Computed values

At the DFT (r2SCAN) level, orthorhombic UZr2N3 (No. 62) shows a bulk modulus B of 228 GPa.
According to DFT (r2SCAN), monoclinic Mo13O33 (No. 5) has a bulk modulus B of 177 GPa.
At the DFT (r2SCAN) level, rhombohedral Ra3Sc4O9 (No. 166) shows a bulk modulus B of 131 GPa.
According to r²SCAN+rVV10, tetragonal Ti3NiZn2 (No. 99) has a bulk modulus B of 141 GPa.
At the r²SCAN+rVV10 level, Hf2InC MAX phase shows a bulk modulus B of 143 GPa.
According to DFT (r2SCAN), orthorhombic Mn2B has a bulk modulus B of 221 GPa.
According to r²SCAN+rVV10, monoclinic Zr3Ga3Al (No. 12) has a bulk modulus B of 123 GPa.
According to DFT (r2SCAN), orthorhombic AcMgGa2 (No. 62) has a bulk modulus B of 58 GPa.
At the r²SCAN+rVV10 level, monoclinic C4H6O3 (No. 14) shows a bulk modulus B of 16 GPa.
At the DFT (r2SCAN) level, hexagonal Hf5CuSb3 (No. 193) shows a bulk modulus B of 133 GPa.
In the lab, CdIn2S4 (Fd-3m) shows a bulk modulus of 78 GPa (powder, high-pressure X-ray diffraction). According to r²SCAN+rVV10, cubic CdIn2S4 has a bulk modulus B of 77 GPa.
According to DFT (r2SCAN), orthorhombic Cd2Sb2O7 (No. 74) has a bulk modulus B of 172 GPa.
At the DFT-PBEsol level, orthorhombic TiV2C2 (No. 71) shows a bulk modulus B of 217 GPa.
At the DFT (r2SCAN) level, La3P2Se (P-3m1) shows a bulk modulus B of 74 GPa.
According to r²SCAN+rVV10, tetragonal LiGa2AsSe2 (No. 119) has a bulk modulus B of 50 GPa.
According to DFT (r2SCAN), cubic Mg3ZnN (No. 221) has a bulk modulus B of 79 GPa.